{"compound": "2H-SiC", "space_group": "P63mc", "method": "EDIP (force field)", "volume [Å³ per atom]": 10.4, "experimental value": "volume = 10.34 Å³/atom (diffraction)"}
{"compound": "CSi7", "space_group": "P-4m2", "method": "PET-OMat-S (machine-learned potential)", "bulk modulus [GPa]": 101}
{"compound": "Au2AlSn", "space_group": "P-6m2", "system": "-1.5% uniaxial strain along [0001]", "method": "PET-OMat-S (machine-learned potential)", "lowest optical phonon at the zone centre (negative if imaginary) [cm⁻¹]": 37.33}
{"compound": "chalcopyrite SnZnSb2", "method": "r²SCANh", "theoretical smallest direct gap [eV]": 0.400, "experimental value": "band gap = 0.4 eV"}
{"compound": "AlGaIn2N4", "space_group": "C2", "method": "DFT-LDA", "theoretical band gap [eV]": 1.13}
{"compound": "SiGe", "space_group": "P3m1", "system": "biaxial ε_∥ = +2%, (0001) plane", "method": "GGA-PBEsol", "energy relative to the unstrained cell [meV/atom]": 10.16, "mean in-plane stress, positive in tension [GPa]": 3.676}
{"compound": "ZnSnCd2O4", "space_group": "Amm2", "method": "PBE+D3(BJ)", "static dielectric constant": 31.6}
{"compound": "HfTiPb2O6", "space_group": "P4/mmm", "method": "LDA+U", "hole mass (harmonic mean over directions) [m_e]": 0.435}
{"compound": "NaCl-type SrS", "method": "PBEsol+D3", "volume [Å³ per atom]": 26.2, "experimental value": "volume = 27.27 Å³/atom (diffraction)"}
{"compound": "Pb2ZrTiO6", "space_group": "Pmm2", "system": "-4.5% uniaxial strain along [010]", "method": "SevenNet-0 (machine-learned potential)", "energy relative to the unstrained cell [meV/atom]": 9.810, "uniaxial stress, positive in tension [GPa]": -4.140}
{"compound": "GaAlIn4Sb6", "space_group": "P3m1", "system": "biaxial ε_∥ = -1.6%, (0001) plane", "method": "GGA-PBE", "remark": "doubtful", "energy relative to the unstrained cell [meV/atom]": 4.937}
{"compound": "BiNbLi2O6", "space_group": "R3", "system": "biaxial ε_∥ = +3%, (0001) plane", "method": "optB88-vdW", "volume [Å³ per atom]": 12.8}
{"compound": "Sr2OCl2", "space_group": "Cmmm", "method": "SevenNet-0 (machine-learned potential)", "formation energy [eV per atom]": -2.51}
{"compound": "NbHfSn2O6", "space_group": "Fm-3m", "method": "MACE-MPA-0 (machine-learned potential)", "formation energy [eV per atom]": -2.27}
{"compound": "VRb4S4", "space_group": "P-43m", "system": "biaxial ε_∥ = -1%, (110) plane", "method": "GGA-PBE", "density of states within about 0.2 eV of the Fermi level [states/eV per atom]": 0.581, "spin polarisation near the Fermi level [%]": 100, "largest spin moment on one atom [μB]": 0.956, "energy relative to the unstrained cell [meV/atom]": 0.581, "mean in-plane stress, positive in tension [GPa]": -0.251}
{"compound": "SnTi2Ba3O9", "space_group": "Cmmm", "method": "r²SCAN", "remark": "doubtful", "hole mass (harmonic mean over directions) [m_e]": 1.276}
{"compound": "AlGa3As4", "space_group": "P3m1", "method": "GGA-PBEsol", "hole mass (harmonic mean over directions) [m_e]": 0.119}
{"compound": "orthorhombic ZnGeN2", "space_group": "Pna21", "system": "+2% biaxial strain in the (001) plane", "method": "DFT-LDA", "theoretical smallest direct gap [eV]": 1.518, "experimental value": "ZnGeN2 (Pna21): band gap = 3.4 eV (vapor-liquid-solid grown, photoluminescence)"}
{"compound": "Hf2NbN3", "space_group": "I4/mmm", "method": "GGA-PBE", "remark": "doubtful", "density of states within about 0.2 eV of the Fermi level [states/eV per atom]": 0.368}
{"compound": "Fe2Sr3O5Br2", "space_group": "I4/mmm", "system": "uniaxial strain ∥ [001]: +2.25%", "method": "DFT-LDA", "density of states within about 0.4 eV of the Fermi level [states/eV per atom]": 0.358, "spin polarisation near the Fermi level [%]": -26.21, "largest spin moment on one atom [μB]": 3.191, "experimental value": "unstrained Fe2Sr3O5Br2 (I4/mmm): ordered moment = 4.07 μB (for Fe, 2 K, neutron powder diffraction)"}
{"compound": "VWS2Te2", "system": "nanosheet, -1.5% equibiaxial in-plane strain", "method": "GGA-PBEsol", "remark": "doubtful", "work function [eV]": 4.62}
{"compound": "ZrHfSnSrO6", "space_group": "R3m", "system": "biaxial ε_∥ = -1.5%, (0001) plane", "method": "r²SCAN0", "theoretical band gap [eV]": 5.36}
{"compound": "ScSnGeSbSe5", "space_group": "P3m1", "method": "r²SCAN", "mean electron effective mass [electron masses]": 0.61}
{"compound": "Ti2ZrHfO8", "space_group": "Cmm2", "method": "r²SCAN", "remark": "doubtful", "mean electron effective mass [electron masses]": 3.61}